Task: estimate the SevenNet-l3i5 (machine-learned potential) result for a neutral missing O atom (site 1 of 3) in orthorhombic Ta2O5 (space group Pbam) (in the oxygen-rich limit, using a cell of 28 atoms).
Answer: defect formation energy 6.05 eV

Task: estimate the DFT (PBE) result for a (100) thin film of TiSi (thickness ≈ 10 Å, Cu substituted for the outermost Si).
Answer: mean distance to the nearest neighbour 2.444 Å, height between the outermost atoms 8.211 Å and distance from a replaced site to the nearest atom of the rest of the film 2.327 Å

Task: estimate the HSE06@PBE result for the (010) surface of herzenbergite (SnS) (slab thickness = 8.1 Å).
Answer: ionization energy 5.48 eV
In experiments on SnS (Pnma), the ionisation energy is 4.71 eV (single crystal, 300 K, XPS).

Q: What does DFT (PBE) give for the hexagonal Y2In(10-10) surface (space group P63/mmc) (slab thickness = 18.5 Å) (remark: doubtful: it includes the strain energy of another functional's geometry)?
A: The surface energy is 1.13 J/m2.

Task: estimate the DFT (r2SCAN) result for a neutral missing Nb atom in hexagonal NbC (space group P63/mmc) (in the niobium-rich limit, using a cell of 36 atoms) (remark: doubtful: it includes the strain energy of another functional's geometry).
Answer: defect formation energy 5.10 eV

Task: estimate the optB88-vdW result for a neutral Zn-on-P antisite defect in chalcopyrite-type ZnSnP2 (32 atoms/cell).
Answer: calculated gap between filled and empty levels 0.000 eV

Q: What does DFT (PBE) give for a substitutional Mn impurity at the Hg site (next to 1 Se and 3 Te) in trigonal ordered HgSe0.5Te0.5 (space group P3m1) (substituted fraction x = 1/18) (remark: doubtful: the moment doesn't fit the electron count, so bands are partly filled on this k-mesh)?
A: The net spin moment of the cell is 4.752 μB and the largest spin moment on one atom is 4.092 μB.

Task: estimate the hybrid DFT (HSE06) result for the cubic AlP(110) surface (slab thickness = 9.6 Å).
Answer: calculated smallest direct gap 1.996 eV
As measured, bulk AlP (F-43m) has a smallest direct gap of 3.62 eV.

Q: What does rev-vdW-DF2 give for trigonal Mg3ICl5 (space group P31m)?
A: The volume is 24.9 Å³/atom.

Task: estimate the PBE+D3 result for the orthorhombic MgCd2Zn2Te5(010) surface (space group Imm2) (slab thickness = 4.5 Å).
Answer: calculated band gap 2.42 eV

Task: estimate the hybrid DFT (HSE06) result for a two-dimensional crystal of trigonal ordered GaTe0.5Se0.5 (space group P-3m1) (3-layer).
Answer: calculated band gap 1.54 eV
Experiment gives GaTe0.5Se0.5 (alloy, monoclinic, C2/m) a band gap of 1.8 eV (nanostructure, photoluminescence).

Task: estimate the DFT (PBE) result for the (11-20) surface of Mo2N (space group R-3m) (7.3 Å film).
Answer: density of states within about 0.2 eV of the Fermi level 0.901 states/eV per atom

Q: What does DFT-LDA give for monoclinic MoSeTe (space group P21/m)?
A: The density of states within about 0.4 eV of the Fermi level is 0.363 states/eV per atom.

Task: estimate the DFT-LDA result for the zinc-blende CdS(110) surface (space group F-43m) (slab thickness = 10.5 Å).
Answer: electron affinity 4.84 eV
In experiments on CdS (P63mc), the electron affinity is 4.8 eV (single crystal, photoemission).

Q: What does DFT (r2SCAN) give for the Ruddlesden–Popper KLaTiO4(100) surface (slab thickness = 3.8 Å)?
A: The mean distance to the nearest neighbour is 2.064 Å, the distance between the film's outermost nuclei is 4.193 Å and the shortest distance between two atoms is 1.709 Å.

Q: What does DFT (PBE) give for a neutral B vacancy in w-BN (space group P63mc) (under +1.5% of biaxial strain in the (0001) plane, 36-atom cell) (remark: doubtful: the moment doesn't fit the electron count, so bands are partly filled on this k-mesh)?
A: The net spin moment of the cell is 1.222 μB and the largest spin moment on one atom is 0.229 μB.

Q: What does DFT-LDA give for a two-dimensional crystal of Hf2ZrSe5Te?
A: The electron affinity is 5.25 eV.

Task: estimate the DFT (r2SCAN) result for YSc5N6 (space group P2/m).
Answer: lattice constant a 5.613 Å, lattice constant b 3.238 Å and lattice constant c 7.930 Å

Q: What does r2SCAN+rVV10 give for a substitutional Cl impurity at the Se site in orthorhombic SiSe2 (space group Ibam) (25% Cl substitution)?
A: The net spin moment of the cell is 1 μB and the largest spin moment on one atom is 0.249 μB.

Q: What does SCAN give for chalcopyrite AgGaTe2?
A: The calculated band gap is 0.51 eV.
Experiment gives AgGaTe2 (I-42d) a band gap of 1.32 eV (chalcopyrite, 300 K).

Q: What does GFN1-xTB (tight binding) give for monoclinic In5Al3P7As (space group Cm)?
A: The shear modulus (Hill average) is 26.43 GPa and the Young's modulus (Hill average) is 70.23 GPa.

Task: estimate the optB88-vdW result for a neutral C interstitial in VTaNbC3 (space group P3m1) (24-atom cell).
Answer: density of states within about 0.4 eV of the Fermi level 0.410 states/eV per atom

Q: What does DFT (r2SCAN) give for the orthorhombic ordered Hf0.5Ti0.5Si(100) surface (space group Pmn21) (slab thickness = 7.4 Å) (remark: doubtful: it includes the strain energy of another functional's geometry)?
A: The surface energy is 1.99 J/m2.

Task: estimate the HSE06@PBE result for Ga3AlP4 (space group Amm2).
Answer: calculated widest gap near the Fermi level 2.278 eV and calculated gap between filled and empty levels 2.278 eV